First-principles data

| formula | symmetry | system | experimental value | functional | remark | result |
|---|---|---|---|---|---|---|
| Au8CuIn2 | #71 | (001)-oriented surface, film thickness 11.8 Å | - | DFT-HSE06 | doubtful: it includes the strain energy of another functional's geometry | specific surface energy 0.81 J/m² |
| Ga6NAs4Sb | #8 | - | - | DFT-HSE06 | - | electronic density of states near the Fermi level (within about 0.4 eV) 0.058 states/eV per atom |
| Sc4Ni5Zn | P4/mmm | neutral Zn vacancy, 40-atom cell | - | DFT-r2SCAN | - | average outward displacement of the defect's nearest neighbors -0.007 Å; largest atomic shift in the host crystal 0.212 Å |
| In4AlP5 | I-4m2 | - | Al0.2In0.8P (P63mc): band gap = 1.8 eV (nanostructure, 300 K, broad cathodoluminescence peak assigned to the shell) | MGGAC | - | theoretical direct gap E_g,dir 2.195 eV |
| Hf4Co7Ge6 | #229 | niobium atom occupying a cobalt lattice site (6-fold site), 1 out of 14 | - | PET-OMat-S (machine-learned potential) | - | ΔE_sub 0.69 eV |
| bridgmanite (MgSiO3) | #62 | indium atom occupying a magnesium lattice site, 1 out of 8 | undoped MgSiO3 (enstatite, Pbca): band gap = 8.8 eV (300 K, normal-incidence specular reflectance) | HISS | - | theoretical max. energy gap near E_F 5.725 eV; theoretical E_LUMO − E_HOMO 1.624 eV; net spin magnetic moment per cell 1 μB; largest atomic spin magnetic moment 0.299 μB |
| Sc3HfC2Sb2 | #156 | - | - | DFT-PBEsol | - | electronic density of states near the Fermi level (within about 0.2 eV) 0.459 states/eV per atom; Hill-averaged shear modulus G_H 65.10 GPa; polycrystalline Young's modulus (Hill) 164.4 GPa; single-crystal elastic constant C11 204.3 GPa; single-crystal elastic constant C12 80.88 GPa; single-crystal elastic constant C13 66.01 GPa |
| Mn3O4 | #88 | neutral manganese vacancy (site 2 of 2), 28-atom supercell | - | DFT-HSE06 | - | theoretical max. energy gap near E_F 1.998 eV; theoretical E_LUMO − E_HOMO 1.998 eV; net spin magnetic moment per cell 5 μB; largest atomic spin magnetic moment 4.500 μB |
| AgCuTl2Cl6 | #139 | neutral thallium antisite on the chlorine site (site 2 of 2), 30-atom supercell | - | DFT-r2SCAN | - | average outward displacement of the defect's nearest neighbors 0.153 Å; largest atomic shift in the host crystal 0.394 Å |
| Y2PtSi3 | #191 | aluminum atom occupying a platinum lattice site, 1 out of 4 | - | SOGGA | - | electronic density of states near the Fermi level (within about 0.4 eV) 0.311 states/eV per atom |
| Sc2Se | - | film with its surfaces parallel to the (100) planes, ~7 Å thick | - | DFT-PBEsol | - | electronic density of states near the Fermi level (within about 0.2 eV) 1.109 states/eV per atom |
| Ti3Mo2Si3 | #38 | - | - | DFT-r2SCAN | - | electronic density of states near the Fermi level (within about 0.4 eV) 0.693 states/eV per atom |
| TaNb6C2N5 | #187 | - | - | DFT-PBEsol | - | single-crystal elastic constant C33 813.2 GPa; single-crystal elastic constant C44 182.3 GPa; Poisson's ratio ν_H in the Hill approximation 0.246 |
| CeAgPb | #186 | (10-10)-oriented surface, film thickness 8.4 Å | - | DFT-HSE06 | - | E_vac − E_F 4.50 eV |
| ordered In0.5Al0.5S | #140 | (100)-oriented surface, film thickness 3.9 Å | - | DFT-HSE06 | doubtful: it includes the strain energy of another functional's geometry | specific surface energy 0.24 J/m² |
| Y2IrPt3Al4 | #115 | neutral yttrium vacancy, 40-atom cell, chemical potentials of the pure elements | - | DFT (LDA) | doubtful: it includes the strain energy of another functional's geometry | ΔE_f 4.53 eV |
| HfS2 | #227 | - | HfS2 (CdI2-type layered hexagonal, P-3m1): band gap = 2.01 eV (single crystal, 300 K, optical absorption) | DFT-HSE06 | - | theoretical band gap 1.45 eV |
| ScCuZnAl | #216 | titanium atom occupying a scandium lattice site, 1 out of 8 | - | SOGGA | doubtful: it includes the strain energy of another functional's geometry | ΔE_sub 0.71 eV |
| Ti3Ir2Zn3 | P-62m | - | - | MACE-MPA-0 (machine-learned potential) | - | bulk elastic modulus 114 GPa |
| MgIr2O6 | P42/mnm | neutral Mg vacancy, 36-atom cell | - | DFT-HSE06 | - | electronic density of states near the Fermi level (within about 0.4 eV) 0.285 states/eV per atom |
| Y8TeSeS6 | Immm | - | - | DFT (LDA) | - | electronic density of states near the Fermi level (within about 0.4 eV) 0.378 states/eV per atom |
| Y2RuCo | #225 | (110)-oriented surface, film thickness 7.1 Å | - | DFT-PBEsol | - | electronic density of states near the Fermi level (within about 0.2 eV) 1.297 states/eV per atom; spin polarisation of the electronic states near the Fermi level -51.53 %; largest atomic spin magnetic moment 0.898 μB |
| ordered SnS1.2Se0.8 | #12 | 2D form, 2-layer | - | HSE06+D3 | - | electron affinity χ 4.96 eV |
| In3GaSb2As2 | Amm2 | - | - | DFT-r2SCAN | - | average volume per atom 31.9 Å3/atom |
| Y2GaSi2 | #127 | copper atom occupying a gallium lattice site, 1 out of 6 | - | DFT-r2SCAN | - | lattice constant a 6.906 Å; length of lattice vector c 4.259 Å; ⟨d_NN⟩ (dopant site, 4-fold coordination) 2.652 Å; change in average atomic volume -1.268 % |
| BaAl2Te4 | #125 | (100)-oriented surface, film thickness 8.4 Å | - | DFT-HSE06 | - | electron affinity χ 3.17 eV |
| In2GaAs3 | #6 | sulfur atom occupying an arsenic lattice site (site 3 of 6), 1 out of 12 | - | DFT-HSE06 | - | theoretical max. energy gap near E_F 0.253 eV; theoretical E_LUMO − E_HOMO 0.000 eV |
| Rh3Ga | I4/mmm | (100) surface, 7.7 Å film | - | DFT-PBEsol | - | E_vac − E_F 4.94 eV |
| ordered Cs0.5Rb0.5CdSb | #99 | lithium atom occupying a cadmium lattice site, 1 out of 8 | - | DFT-r2SCAN | - | electronic density of states near the Fermi level (within about 0.4 eV) 0.282 states/eV per atom |
| Fe5Al2 | #166 | (10-11)-oriented surface, film thickness 10.2 Å | - | DFT-HSE06 | - | net spin moment 1.91 Bohr magnetons per atom |
| MgYIn | #157 | manganese atom occupying a magnesium lattice site, 1 out of 9 | - | DFT-PBEsol | - | ΔE_sub 1.19 eV |
| L12 FePd3 | #221 | - | - | DFT-r2SCAN | - | average volume per atom 14.4 Å3/atom |